Zr3CrAl2C2 [P3m1, #156] | r²SCAN | volume: 16.1 Å³ per atom
sodium indate [R-3m, #166], -1.6% [1-100] uniaxial strain | MS-B86bl | volume: 12.8 Å³ per atom
La2PtSb2 [P6_3/mmc, #194] | GGA-PBEsol | volume: 28.2 Å³ per atom
Hf8NiAg3 [P4/mmm] | r²SCAN | volume: 19.7 Å³ per atom
C7H5NO5 [P-1, #2], biaxially strained by +1.5% in the (001) plane | rVV10 | volume: 9.8 Å³ per atom [measured: unstrained C7H5NO5 (P-1): volume = 10.21 Å³/atom (298 K, diffraction)]
Ta5Cr2 [R-3m], -0.75% biaxial strain in the (0001) plane | PET-OMAD-S (machine-learned potential) | volume: 15.7 Å³ per atom
double perovskite MgLa2GeO6 | TM | volume: 11.7 Å³ per atom
HfGeSi2O8 [Pm, #6] | r²SCAN | volume: 9.3 Å³ per atom
ordered ScSi0.25Ge0.75 [Cm, #8] | SevenNet-l3i5 (machine-learned potential) | volume: 19.1 Å³ per atom
zinc-blende GaN [F-43m], +0.8% uniaxial strain along [110] | r²SCAN | volume: 11.5 Å³ per atom [measured: unstrained GaN (P63mc): volume = 11.52 Å³/atom (diffraction)]
LuPd5Al4 [P4/mmm, #123] | PET-OMat-S (machine-learned potential) | volume: 15.6 Å³ per atom
ZrMnSb [P4/nmm, #129] | r²SCAN | volume: 19.0 Å³ per atom
Li3AuS2 [R32, #155] | MACE-MPA-0 (machine-learned potential) | volume: 22.7 Å³ per atom [measured: Li3AuS2 (Ibam): volume = 17.04 Å³/atom (153 K, diffraction)]
TaW4Ru4 [I4/mmm, #139] | SevenNet-0 (machine-learned potential) | volume: 15.4 Å³ per atom
Co2Pt2Ni3 [C2/m, #12], +1.6% [010] uniaxial strain | EAM (force field) | volume: 11.8 Å³ per atom
SrCu2BiF8 [P-1, #2] | r²SCAN | volume: 14.3 Å³ per atom
HfZr2Rh3 [Immm, #71], biaxially strained by -0.5% in the (001) plane | SevenNet-0 (machine-learned potential) | volume: 18.4 Å³ per atom
Hg4ZnSeTe4 [I-4m2] | SOGGA | volume: 31.6 Å³ per atom
NiRu3Co2 [Amm2, #38], biaxially strained by +4.5% in the (100) plane | r²SCAN | volume: 13.0 Å³ per atom
germanium disulphide [P6_3/mmc, #194] | rev-vdW-DF2 | volume: 18.5 Å³ per atom [measured: GeS2 (I-42d): volume = 22.88 Å³/atom (diffraction)]
HgZnSeTe [Pmn2_1, #31] | Stillinger-Weber (force field) | volume: 27.8 Å³ per atom
GeTiO3 [P4mm, #99], at a pressure of 4 GPa | SCAN | volume: 11.9 Å³ per atom
CsPbInBr5Cl [P1, #1] | GGA-PBEsol (remark: doubtful) | volume: 40.3 Å³ per atom
Ta3CuAu2Zn6 [Cmmm, #65] | HSE | volume: 15.5 Å³ per atom